Calculated properties

titanium(IV) sulfide in P-3m1, No. 164
functional: GFN1-xTB (tight binding)
remark: doubtful: it relaxed to a cell whose proportions differ from the given one's by over 8%
average volume per atom: 17.3 Å3/atom
experimental value: volume = 19.14 Å³/atom (diffraction)

CdPTe3 in C2/m, -1.5% biaxial strain in the (001) plane
functional: PBE+D3(BJ)
average volume per atom: 29.3 Å3/atom

wurtzite GaP in P63mc
functional: DFT-PBEsol
average volume per atom: 20.1 Å3/atom
experimental value: GaP (F-43m): volume = 20.24 Å³/atom (diffraction)

WMo in Imma, -1.2% uniaxial strain along [010]
functional: EAM (force field)
average volume per atom: 15.8 Å3/atom

orthorhombic barium fluoride in Pnma, No. 62
functional: DFT-r2SCAN
average volume per atom: 17.9 Å3/atom
experimental value: BaF2 (Fm-3m): volume = 19.86 Å³/atom (diffraction)

TaVO5 in P21/m, +0.5% uniaxial strain along [100]
functional: DFT-PBEsol
average volume per atom: 12.9 Å3/atom
experimental value: unstrained TaVO5 (Pnma): volume = 16.19 Å³/atom (diffraction)

Al1 Hf3 Nb1 Si3 in Pm, No. 6
functional: PET-OMAD-S (machine-learned potential)
average volume per atom: 16.8 Å3/atom

Cu3 Li1 in I4/mmm, No. 139, (110) plane strained biaxially by -1.5%
functional: PET-MAD-S 1.6 (machine-learned potential)
average volume per atom: 11.3 Å3/atom

cubic PbZrO3 in Pm-3m
functional: optB88-vdW
average volume per atom: 14.9 Å3/atom
experimental value: PbZrO3 (Pbam): volume = 14.25 Å³/atom (300 K, diffraction)

Sn5C3 in P-43m
functional: DFT (LDA)
average volume per atom: 19.1 Å3/atom

chalcopyrite AGS in I-42d, No. 122, (001) plane strained biaxially by +2%
functional: DFT (LDA)
average volume per atom: 20.7 Å3/atom
experimental value: unstrained AgGaS2 (I-42d): volume = 21.30 Å³/atom (diffraction)

Al4 C1 Hf8 N3 in P-3m1, No. 164, (0001) plane strained biaxially by +4.5%
functional: SevenNet-l3i5 (machine-learned potential)
average volume per atom: 17.1 Å3/atom

As2 B7 N2 P3 in Imm2, No. 44
functional: PET-OMat-S (machine-learned potential)
average volume per atom: 10.6 Å3/atom

Co2 Mo1 in Fd-3m, No. 227, uniaxial strain ∥ [001]: +1.5%
functional: DFT-PBEsol
average volume per atom: 11.8 Å3/atom

Ni1 Sc1 in Pm-3m, No. 221, (001) plane strained biaxially by -3%
functional: DFT (LDA)
average volume per atom: 14.2 Å3/atom
experimental value: unstrained Ni1 Sc1 (Pm-3m): volume = 15.94 Å³/atom (diffraction)

CSi7 in R3
functional: DFT-PBE
average volume per atom: 15.9 Å3/atom